{"formula": "rhombohedral Ti2Te3", "sg": "R3m, #160", "xc": "r2SCAN+D4", "mean atomic volume [Å3/atom]": 26.4}
{"formula": "monoclinic Ga2ZnP4", "sg": "C2/c, #15", "xc": "r2SCAN", "mean atomic volume [Å3/atom]": 19.8}
{"formula": "GaOF", "sg": "Pmn21", "xc": "r2SCAN+D4", "mean atomic volume [Å3/atom]": 10.4}
{"formula": "ThBiPo", "sg": "P4/nmm", "xc": "r2SCAN+rVV10", "mean atomic volume [Å3/atom]": 32.5}
{"formula": "orthorhombic In2Ca3N4", "sg": "Pnnm, #58", "xc": "HSE06", "mean atomic volume [Å3/atom]": 15.4}
{"formula": "rhombohedral Sr2PH", "sg": "R-3m, #166", "xc": "r2SCAN+rVV10", "mean atomic volume [Å3/atom]": 26.0}
{"formula": "monoclinic SrCs2SiO4", "sg": "P21/m, #11", "xc": "PBEsol", "mean atomic volume [Å3/atom]": 19.4}
{"formula": "monoclinic GaBi2Se4Cl", "sg": "C2/m, #12", "xc": "r2SCAN", "mean atomic volume [Å3/atom]": 26.6}
{"formula": "orthorhombic VTlO2F2", "sg": "Pbcm, #57", "xc": "r2SCAN", "mean atomic volume [Å3/atom]": 15.8}
{"formula": "PbAu2Cl8", "sg": "I422", "xc": "r2SCAN+rVV10", "mean atomic volume [Å3/atom]": 26.4}
{"formula": "rhombohedral ordered In0.5Ga1.5O3", "sg": "R3, #146", "xc": "HSE06", "mean atomic volume [Å3/atom]": 10.3}
{"formula": "PbS", "sg": "Pnma", "experiment": "PbS (Fm-3m): volume = 25.98 Å³/atom (200 K, diffraction)", "xc": "r2SCAN+rVV10", "mean atomic volume [Å3/atom]": 26.2}
{"formula": "hexagonal Zn5Tm", "sg": "P6/mmm, #191", "xc": "r2SCAN", "mean atomic volume [Å3/atom]": 16.2}
{"formula": "CsBOS", "sg": "Cmc21", "xc": "r2SCAN+rVV10", "mean atomic volume [Å3/atom]": 24.7}
{"formula": "spinel Co2CuS4", "experiment": "volume = 15.14 Å³/atom (diffraction)", "xc": "r2SCAN", "mean atomic volume [Å3/atom]": 15.0}
{"formula": "rhombohedral HfBaSb2S6", "sg": "R3, #146", "xc": "r2SCAN", "mean atomic volume [Å3/atom]": 27.5}